Simulation summary

triclinic Ag2Cl6Zn [#1] / r²SCAN+rVV10 / calculated least direct gap 0.25 eV
monoclinic CoLi2O3 [#12] / hybrid DFT (HSE06) / calculated least direct gap 2.88 eV / density 4.23 g/cm³
YSbO4 [P2/c] / hybrid DFT (HSE06) / calculated least direct gap 4.61 eV / density 5.99 g/cm³
Sc3RhO6 [R3] / hybrid DFT (HSE06) / calculated least direct gap 3.86 eV
AlAsO3 [R-3] / hybrid DFT (HSE06) / calculated least direct gap 5.70 eV
tetragonal GaTe2Tl [#140] / hybrid DFT (HSE06) / calculated least direct gap 0.90 eV / calculated band gap with spin-orbit coupling 0.70 eV; vs experiment: band gap = 0.84 eV (thermal gap from electrical transport)
monoclinic Cu2HfS4Tl2 [#12] / hybrid DFT (HSE06) / calculated least direct gap 1.24 eV
SnWO4 [I41/a] / hybrid DFT (HSE06) / calculated least direct gap 3.63 eV / density 6.93 g/cm³ / energy above competing phases 71 meV/atom; vs experiment: SnWO4 (β, P213): band gap = 2.7 eV (approximate)